Calculated properties

Compound & Space group & Case & Functional & Remark & Formation energy [eV/atom] & expt. \\
\hline
α-PbO2-type GeO2 & Pbcn & - & RPBE & doubtful: it includes the strain energy of another functional's geometry & -1.4 & GeO2 (P3121): formation enthalpy -1.9 eV/atom (298 K, thermochemical tables) \\
PbZnAsI & Pmm2 & - & PBEsol & - & -0.1 & - \\
rhombohedral Ge₃Ga₂Te₆ & R3m, No. 160 & - & LDA & doubtful: it includes the strain energy of another functional's geometry & -0.1 & - \\
MnP-type PdGe & Pnma & - & r²SCAN & doubtful: it includes the strain energy of another functional's geometry & -0.4 & - \\
hexagonal ReMoTe₄ & P6̄m2, No. 187 & - & PBE & doubtful: it includes the strain energy of another functional's geometry & 0.0 & - \\
TiPtS2Se2 & P2/m & - & SevenNet-0 (machine-learned potential) & doubtful: it includes the strain energy of another functional's geometry & -0.8 & - \\
TiAl3N4 & Pm-3m & - & SevenNet-l3i5 (machine-learned potential) & - & -1.3 & - \\
rhombohedral Ga₃InO₆ & R3̄, No. 148 & R3̄ ordering, 50% unlike pairs & SevenNet-l3i5 (machine-learned potential) & - & -1.7 & - \\